IrLaAsO (space group P4/nmm, tetragonal)
functional: DFT (r2SCAN)
mass density: 9.62 g/cm^3
energy relative to competing phases: -84 meV/atom
D(EF): 0.28 per eV per atom

PtBa4S3 (space group P4/mmm, tetragonal)
functional: DFT (r2SCAN)
high-frequency dielectric constant: 5.60
lowest optical phonon frequency: 35 1/cm
highest optical phonon frequency for q → 0 including the nonanalytic term: 243 1/cm
largest principal refractive index: 2.41
average Pt BEC: -2.25 e

Ru2KAs2 (space group I4/mmm, tetragonal)
functional: anisotropic Eliashberg theory in PBEsol
anisotropic Eliashberg Tc: 0.0 K

TiSCl (space group Pmmn), wavelength: 443, thickness: 10
functional: r²SCAN, for the best-conducting or the mean polarisation
lowest plasmon energy (best-conducting or mean polarization): 1.85 eV

PdCaH (space group P2_13, cubic)
functional: DFT-PBEsol
net spin moment: 0.00 μB per atom

ErTaO4 (erbium orthotantalate) (space group P2/c, monoclinic)
functional: DFT (r2SCAN)
remark: without LO-TO splitting
ω_max(Γ): 816 1/cm

Y2CaPPo2 (space group P-3m1, trigonal)
functional: DFT-PBEsol
phonon-limited electrical resistivity at 300 K in the lowest-resistivity direction: 26.08 uOhm cm
resistivity anisotropy ρ_max/ρ_min: 4.70
ρph(77 K) from Ziman's resistivity formula: 5.53 uOhm cm
phonon-limited temperature coefficient of resistivity α (300 K): 0.36 % per K
Drude relaxation time at 300 K: 16.6 fs
ħω_p (PBEsol): 2.89 eV

SbTeBr (space group Pnma, orthorhombic)
functional: r²SCAN+D4
wavenumber of the most intense Raman band: 51 1/cm
absolute Raman efficiency of the dominant line at wavenumbers greater than 50 cm⁻¹: 13560.1 10⁻⁹ per cm and steradian
total Raman scattering efficiency above 50 cm⁻¹ (excluding LO modes): 55074.0 10⁻⁹ per cm and steradian
area of the strongest Raman peak normalized to the total area above 50 cm⁻¹ (LO phonons omitted): 25 %
maximum zone-center phonon frequency without the nonanalytic correction: 180 1/cm

Tl3SbS3 (space group R3m, rhombohedral)
functional: r²SCAN+rVV10
volume: 27.9 Å³/atom

NiMnN (space group P4/mmm)
functional: DFT (r2SCAN)
ΔEf: -0.37 eV/atom

Zn2P2Se6 (space group R-3)
functional: rev-vdW-DF2
mass density: 4.84 g/cm^3

PbCN2 (lead carbodiimide) (space group C2/m, monoclinic)
functional: r²SCAN+rVV10
conduction-band density of states effective mass: 0.60 m0
electron effective mass in the lightest direction: 0.43 m0
heaviest principal electron mass: 0.83 m0
energy of the next band above the CBM at the same k-point, relative to the CBM: 0.77 eV
valence-band DOS effective mass: 2.35 m0
minimum eigenvalue of the hole effective-mass tensor: 0.35 m0

Nb2NaO4Br3 (space group Cmm2, orthorhombic)
functional: rev-vdW-DF2
net spin moment: 0.00 μB per atom

RhLaNaH6 (space group Pmmm, orthorhombic)
functional: DFT-PBEsol
mass density: 4.75 g/cm^3
D(EF): 0.07 per eV per atom

Mg3Se8 (space group R-3)
functional: r²SCAN, for the best-conducting or the mean polarisation
lowest plasmon energy (best-conducting or mean polarization): 1.15 eV

BiNbO4 (bismuth orthoniobate) (space group C2/c, monoclinic)
functional: r²SCAN+rVV10
volume: 13.0 Å³/atom
experiment: BiNbO4 (P-1): volume = 13.55 Å³/atom (diffraction)

VFePb2O6 (space group Pm, monoclinic)
functional: r²SCAN+U
maximum on-site magnetic moment: 3.78 Bohr magnetons
saturation magnetization: 0.00 T
energy change from FM to the most stable non-FM ordering: -82.8 meV per magnetic atom

NaZrMnH6 (space group F-43m)
functional: DFT (r2SCAN)
net spin moment: 0.00 μB per atom

PtGa2Cl6 (space group Fm-3m)
functional: rev-vdW-DF2
net spin moment: 0.00 μB per atom

Cs3Sn2I2Br5 (space group I4/mmm)
functional: r²SCAN+rVV10
ΔEf: -1.40 eV/atom

AsSeI (space group Pmn2_1, orthorhombic)
functional: DFT (r2SCAN)
volume: 32.5 Å³/atom
experiment: AsSeI (P21/c): volume = 30.09 Å³/atom (diffraction)

AuYLa (space group Pnma, orthorhombic)
functional: PBEsol, quasi-harmonic to first order
orientationally averaged linear TEC α at T = 300 K (GGA-PBEsol): 13.4 ppm/K
DFT-PBEsol average linear TEC in the range 300–1000 K: 13.9 ppm/K
average Grüneisen parameter at 300 K (PBEsol): 1.49
thermal pressure coefficient αK_T at 300 K (PBEsol): 2.28 MPa/K

KLiO (space group Cmce)
functional: hybrid DFT (HSE06)
calculated VBM–CBM gap: 4.13 eV

Au2Ba2GeSi (space group P-6m2, hexagonal)
functional: DFT (r2SCAN)
mass density: 7.68 g/cm^3
energy relative to competing phases: 46 meV/atom
E_coh: 3.93 eV/atom
D(EF): 0.69 per eV per atom